DFT (r2SCAN) predicts that barium metasilicate [C2/c, no. 15] (calculated at 300 K) has a lattice thermal conductivity of 2.7 W/(m K), an isotopically pure lattice thermal conductivity of 2.7 W/(m K), a lattice thermal conductivity in 100 nm grains of 1.8 W/(m K), a lattice thermal diffusivity of 1.6 mm²/s, an isochoric heat capacity of 1.72 MJ/(m³ K) and a heat capacity weighted anharmonic linewidth percent of frequency of 2.1.
r²SCAN+U gives orthorhombic thulium manganite (remark: without LO-TO splitting) a highest zone-center phonon of 626 cm⁻¹. In experiments on it, the highest zone-centre phonon is 619 cm⁻¹ (polycrystal, 295 K, Raman scattering).
r²SCAN+rVV10 gives GeSe [R-3m] (at 600 K) a cubic forces at classical thermal displacements percent of harmonic of 28, a four phonon percent of heat carrying phonons scattering of 12 and a tunnelling percent of conductivity of 5.
DFT (r2SCAN) predicts that Pt2Ge3 [Pnma] has a percent change of axes for 1 percent of volume (a) of 0.21, a percent change of axes for 1 percent of volume (b) of 0.61 and a percent change of axes for 1 percent of volume (c) of 0.18.